{"formula": "D022 TaNi₃", "xc": "DFT (r2SCAN)", "volume [Å³ per atom]": 12.0, "observed": "volume = 12.26 Å³/atom (diffraction)"}